| Crystal | Space group | System | Method | Result | lab value |
|---|---|---|---|---|---|
| lanthanum orthoniobate | I4_1/a, #88 | - | r2SCAN | mass per unit volume 5.79 g/cm³; energy above the convex hull of competing phases -82 meV per atom; cohesive energy 7.03 eV per atom | LaNbO4 (monoclinic, C2/c): density = 5.906 g/cm³ (powder, X-ray density, XRD unit cell) |
| Ni6O7 | P-1 | - | r2SCAN | ECS flatness 1.107; dominant facet family's share of the equilibrium crystal shape (ECS) area 36 %; Wulff shape sphericity Ψ 0.82 | - |
| Bi3Se2S2 | C2/m, #12 | - | PBEsol | incompressibility 38 GPa | - |
| Ga10Si2O19 | Pm, #6 | - | DD-r²SCANH with spin-orbit coupling | bandgap difference (lowest direct − fundamental, DD-r2SCANH) 0.00 eV | - |
| CrTeCl | Pmmn, #59 | - | r²SCAN+rVV10 | incompressibility 32 GPa | - |
| Sr4Cu2O7 | Cmmm | - | r2SCAN | shear modulus μ 32 GPa; Young's modulus 82 GPa | - |
| (112)-oriented TbNb2Al4 surface | I4/mmm, #139 | - | r2SCAN | specific surface energy 1.79 J/m^2 | - |
| MgTa2O6 | Pbcn | - | PBE0 | theoretical smallest valence-to-conduction band separation at the same k-point 6.70 eV; mass per unit volume 7.83 g/cm³ | MgTa2O6 (P42/mnm): band gap = 4.28 eV (absorption edge in optical transmission) |
| AgZn2F5 | Cmcm, #63 | - | r²SCAN+rVV10 | shear modulus μ 21 GPa; Young's modulus 58 GPa | - |
| scheelite thorium orthogermanate | - | - | r2SCAN | r2SCAN electronic dielectric constant 4.11 | - |
| Ti5Ge4 | P21/c | (100) surface | r2SCAN | electron work function 4.97 eV | - |
| Sr2SF2 | P-3m1 | - | r2SCAN | total magnetic moment per atom 0.00 Bohr magnetons per atom | - |